| compound | symmetry | case | method | remark | result | experimental value |
|---|---|---|---|---|---|---|
| FeRh₂Pd | No. 99 | cell parameters taken from FeCo₂Pd | WC | - | calculated electronic band gap 0.00 eV | - |
| Co₃NiSi₄ | No. 146 | - | PBE | - | mean density of states in a window of roughly ±0.2 eV centred on E_F 0.408 states/eV per atom | - |
| Li₈HfO₆ | No. 148 | - | PBE | - | atomic volume 9.0 Å³/atom | - |
| In₂GaP₃ | No. 44 | - | HSE06@PBE | - | calculated direct band gap 1.627 eV | - |
| Nb4CN3 | Cmmm | +3% shear strain between [001] and [100] | LAK | - | calculated electronic band gap 0.00 eV | - |
| Sc2PCl | Fmmm | at 3 GPa | WC | - | mean density of states in a window of roughly ±0.2 eV centred on E_F 0.681 states/eV per atom | - |
| VTaO₄ | No. 115 | - | SevenNet-l3i5 (machine-learned potential) | - | atomic volume 10.2 Å³/atom | - |
| Sc₂TaNbO₈ | No. 5 | - | PBEsol | doubtful | harmonic average of the effective mass of holes over crystal directions 2.191 m_0 | - |
| Ti2N2O | Cmc21 | -3% biaxial strain in the (100) plane, other dimensions held | r²SCAN | - | avg. NN distance r_NN 1.844 Å; min. N–1NN distance 1.889 Å; d_max from N to its first coordination shell 1.907 Å | - |
| Pt₂Ni₂GeSi₃ | No. 6 | biaxial ε_∥ = -1.6%, (001) plane | PBEsol | - | atomic volume 13.5 Å³/atom | - |
| PtSSe | - | sheet, +1.6% biaxial strain in its plane | rev-vdW-DF2 | doubtful | electron affinity χ 4.30 eV | - |
| Pd₃Bi₂S₂ | No. 166 | applied [0001]–[11̄00] shear of +2.4% | PBEsol | - | mean density of states in a window of roughly ±0.2 eV centred on E_F 0.449 states/eV per atom; strain energy per atom 1.254 meV/atom; τ_shear 0.825 GPa | - |
| SnGe₅ | No. 44 | - | MACE-MPA-0 (machine-learned potential) | - | atomic volume 25.1 Å³/atom | - |
| In₂PSb | No. 156 | - | PBE | - | lattice constant a 4.440 Å; c 7.333 Å; volumetric mass density 5.073 g/cm^3; avg. NN distance r_NN 2.662 Å | - |
| L12 Fe3Pt | Pm-3m | +1% uniaxial strain along [001] | PBEsol | - | atomic volume 12.4 Å³/atom | unstrained Fe3Pt (Pm-3m): volume 12.97 Å³/atom (diffraction) |
| BaSr2MnO5 | I4/mcm | - | PBE+U | - | atomic volume 15.9 Å³/atom | - |
| Sc₂InGaO₆ | No. 146 | biaxial ε_∥ = +1%, (0001) plane | PBE | - | strain energy per atom 2.328 meV/atom; avg. in-plane stress (+ = tension) 3.307 GPa | - |
| Al₂SeS | No. 186 | - | PBE+D3(BJ) | - | elastic stiffness constant C13 9.76 GPa; elastic stiffness constant C33 37.84 GPa; elastic stiffness constant C44 8.64 GPa; ν_H 0.252 | - |
| hexagonal-diamond Ge | P63/mmc | +1.6% uniaxial strain along [11-20] | r²SCAN | - | calculated electronic band gap 0.00 eV | - |
| PtNi₄Zn₅ | No. 12 | +1.5% uniaxial deformation along [100] | PBE | doubtful: it includes the strain energy of another functional's geometry | strain energy per atom -1.152 meV/atom | - |
| indium sulfide | No. 9 | - | PBEsol | - | calculated electronic band gap 1.53 eV | In2S3 (I41/amd): band gap 2.12 eV (powder, optical characterisation) |
| Se | C2/m | - | r2SCAN+rVV10 | doubtful | mean density of states in a window of roughly ±0.2 eV centred on E_F 0.133 states/eV per atom | - |
| InGa₄AlP₆ | No. 146 | biaxial ε_∥ = -2%, (0001) plane | GFN1-xTB (tight binding) | - | atomic volume 22.0 Å³/atom | - |
| HfTiNb2N4 | Pmm2 | -0.75% biaxial strain in the (001) plane | PBEsol | - | mean density of states in a window of roughly ±0.2 eV centred on E_F 0.417 states/eV per atom; strain energy per atom 2.276 meV/atom; avg. in-plane stress (+ = tension) -4.391 GPa | - |
| SnGe₂Te₃ | No. 123 | - | r²SCAN | - | volumetric mass density 6.246 g/cm^3; avg. NN distance r_NN 3.009 Å; lattice constant a 4.331 Å; c 18.34 Å; mean bond length between the Te site and its 6 nearest neighbours 3.060 Å | - |
| In₂PBr | No. 160 | - | LDA | - | atomic volume 30.5 Å³/atom | - |
| germanium monosulfide | No. 160 | - | rev-vdW-DF2 | - | lowest optical-branch frequency at the BZ center (negative for an imaginary mode) 113.4 cm⁻¹ | - |
| SnSrHf2O6 | P4/mmm | - | PBEsol | - | effective mass of electrons 0.62 m_0 | - |
| MnGe₃S₂Se₂ | No. 44 | +3% (001) biaxial strain, out-of-plane dimension fixed | PBE | - | net spin moment 0.62 μB per atom | - |
| IrMo₂Al | No. 123 | - | PBEsol | - | volumetric mass density 11.58 g/cm^3; avg. NN distance r_NN 2.742 Å; lattice constant a 2.755 Å; c 7.767 Å; mean bond length between the Mo site and its 12 nearest neighbours 2.752 Å | - |
| iron disulfide | No. 58 | cell parameters taken from FeSe₂ | PBEsol | - | K_0 53 GPa | unstrained FeS2 (marcasite, Pnnm): bulk modulus 146.5 GPa (298 K, DAC XRD compression) |
| rock-salt yttrium monoselenide | - | biaxial ε_∥ = +2.4%, (001) plane | r²SCAN | - | mean density of states in a window of roughly ±0.2 eV centred on E_F 0.510 states/eV per atom; Fermi-surface average of v_F 8.147 10⁵ m/s; strain energy per atom 16.73 meV/atom; avg. in-plane stress (+ = tension) 4.515 GPa | - |